{"formula": "rhombohedral KYS₂ (potassium yttrium sulfide)", "sg": "R3̄m", "case": "uniaxial strain ∥ [11̄00]: +3%", "experiment": "KYS2 (R-3m): band gap 4.01 eV (doped, band edge in photoluminescence excitation)", "xc": "GW (G₀W₀@PBE)", "theoretical band gap [eV]": 3.84}
{"formula": "anatase TiO₂", "sg": "I4₁/amd", "case": "(100) biaxial strain, ε = +3%", "experiment": "unstrained TiO2 (anatase, I41/amd): band gap 3.3 eV (approximate value)", "xc": "r2SCAN meta-GGA", "theoretical band gap [eV]": 2.62}
{"formula": "monoclinic NaP₂BiSe₆", "sg": "P2₁", "case": "(001) biaxial strain, ε_∥ = +1%, ε_⊥ = 0", "xc": "HSE06@PBE", "theoretical band gap [eV]": 2.47}
{"formula": "orthorhombic VMo₃S₂Te₆", "sg": "Pmm2", "case": "(010) biaxial strain, ε = -1.5%", "xc": "rev-vdW-DF2", "theoretical band gap [eV]": 0.00}